Simulation summary

cubic RbPbI3 (Pm-3m) by HSEsol -> calculated smallest direct gap 1.907 eV
antiperovskite Ca$_3$SnO, with the lattice vectors of Ca$_3$PbO by HSE06 -> calculated smallest direct gap 0.463 eV
HfWO5 (Pmn21) by HSE06@PBE -> calculated smallest direct gap 2.383 eV
TiSiO4 (P-421m), on the lattice of GeSiO4 by HSEsol -> calculated smallest direct gap 3.338 eV
trigonal Ga$_2$AlSb$_3$ (P3m1) by GW (G₀W₀@PBEsol) -> calculated smallest direct gap 0.838 eV
monoclinic Be$_3$Zn$_3$S$_4$Se$_2$ (Cm), ε_[001] = +1%, uniaxial by GLLB-SC -> calculated smallest direct gap 4.429 eV
monoclinic bismuth tantalate (C2/c) by PBE0@PBE -> calculated smallest direct gap 5.188 eV [measured: BiTaO4 (P-1): band gap = 3.06 eV (powder, UV-vis diffuse reflectance)]
GaAl5PAs5 (Cm) by LDA -> calculated smallest direct gap 1.513 eV
SbInS2Te (Imm2) by PBE -> calculated smallest direct gap 0.284 eV
cubic Cd$_4$Te$_3$Se (P$\bar{4}$3m), (111)-plane biaxial strain: -1.5% by HSE06@PBE -> calculated smallest direct gap 1.395 eV
monoclinic silver lanthanum tungstate (C2/m), (001)-plane biaxial strain: -2% by HSE06@PBE -> calculated smallest direct gap 4.830 eV
ZrSnN$_2$Cl$_2$, atomically thin sheet by HSE06@PBE -> calculated smallest direct gap 2.868 eV
Bi2O2Te (I4/mmm) by r2SCAN -> calculated smallest direct gap 1.515 eV
beta-quartz silicon dioxide by HSE06@PBE -> calculated smallest direct gap 7.638 eV [measured: SiO2 (P42/mnm): optical gap = 8.75 eV (single crystal, 290 K, optical absorption threshold)]
tetragonal KLaHf$_2$O$_6$ (I$\bar{4}$2m), ε_[001] = +3%, uniaxial by HSE06@PBE -> calculated smallest direct gap 6.148 eV
trigonal Pb$_2$ZnSTe$_2$ (P3m1) by r2SCAN -> calculated smallest direct gap 1.389 eV
trigonal Cd$_2$Zn$_2$S$_3$Se (P3m1), (0001)-plane biaxial strain: +3% by PBE0@PBE -> calculated smallest direct gap 2.918 eV
monoclinic SnSi$_5$ (P2$_1$/m) by LDA (remark: doubtful: the gap is so narrow that the bands may be crossed or inverted) -> calculated smallest direct gap 0.159 eV
Ba2Hf2O5S (Pmmm) by GLLB-SC -> calculated smallest direct gap 4.488 eV
wurtzite aluminum nitride, (0001)-plane biaxial strain: +1.5% by PBE -> calculated smallest direct gap 3.755 eV [measured: unstrained AlN (wurtzite, P63mc): band gap = 6.2 eV (298 K)]
HfTiO4 (I-4m2), -2.4% biaxial strain in the (001) plane, other dimensions held by PBE -> calculated smallest direct gap 2.715 eV
rock-salt cesium chloride (Fm$\bar{3}$m), P = 4 GPa by PBE -> calculated smallest direct gap 5.192 eV [measured: CsCl (Pm-3m) at ambient pressure: band gap = 8.1 eV]
Ga2AlAs3 (Imm2), -2% biaxial strain in the (001) plane by HSE06@PBE -> calculated smallest direct gap 1.825 eV
monoclinic palladium diarsenide (C2/c), with the lattice vectors of PdP$_2$ by r2SCAN -> calculated smallest direct gap 0.855 eV